Simulation summary

- hexagonal La2O3 (P-3m1): DFT-PBE volume 17 Å³ per atom [experimental value: La2O3 (Ia-3): volume 18.62 Å³/atom (diffraction)]
- TiMoRh3Co3 (#99), under biaxial strain of +1.6% in the (001) plane: DFT-PBEsol volume 13 Å³ per atom
- cubic BaZrO3 (#221), starting from the Pm-3m structure: optB86b-vdW (remark: doubtful: it includes the strain energy of another functional's geometry) energy relative to the P63/mmc structure -66.81 meV/atom
- NaRhO2 (#227): revPBE volume 11 Å³ per atom [experimental value: NaRhO2 (R-3m): volume 10.75 Å³/atom (diffraction)]
- BaCa2Ti3O9 (Cmmm): DFT-PBE lowest optical phonon at the zone centre (negative if imaginary) -178.0 cm⁻¹
- lonsdaleite (C): rev-vdW-DF2 density 3.491 g/cm³, mean distance to the nearest neighbour 1.542 Å, lattice constant a 2.512 Å, lattice constant c 4.183 Å, shortest distance from C to another atom 1.542 Å [experimental value: a = 2.52, c = 4.12 Å (diffraction); C (lonsdaleite, P63/mmc): density 3.51 g/cm³]
- ZrWO5 (I4mm), at 7.5 GPa: MACE-MPA-0 (machine-learned potential) volume 19 Å³ per atom
- InGaN2 (#8), under biaxial strain of -2.25% in the (010) plane: DFT-PBEsol lattice constant a 12.09 Å, lattice constant b 3.412 Å, lattice constant c 7.828 Å, density 6.793 g/cm³, mean distance to the nearest neighbour 1.979 Å, shortest distance from N to its first shell of neighbours 1.914 Å
- SnMoSe4 (P-6m2): DFT-r2SCAN density of states within about 0.2 eV of the Fermi level 0.235 states/eV per atom
- zinc-blende BP, under biaxial strain of +2.25% in the (001) plane: PET-OMat-S (machine-learned potential) energy relative to the unstrained cell 12.33 meV/atom, mean in-plane stress, positive in tension 7.305 GPa
- Ti3Ru5RhAl3 (#99), +4.5% [100] uniaxial strain: DFT (LDA) density of states within about 0.4 eV of the Fermi level 0.475 states/eV per atom
- RbMg2AsSe (#119), under biaxial strain of -1% in the (001) plane: DFT-PBEsol strain normal to the (001) plane 0.485 %
- ReSTe (#187), under 8 GPa: DFT-PBE net magnetic moment 0.1 μB per atom
- Ta2As3 (C2/m): DFT-PBEsol volume 19 Å³ per atom
- Mo4Se5Te3 (#6), under biaxial strain of -1.5% in the (001) plane: DFT (LDA) energy relative to the unstrained cell 6.147 meV/atom, mean in-plane stress, positive in tension -3.142 GPa
- zircon-type ZrSiO4, under biaxial strain of +3% in the (100) plane: rigid-ion Morse (force field) energy relative to the unstrained cell 30.51 meV/atom, mean in-plane stress, positive in tension 13.51 GPa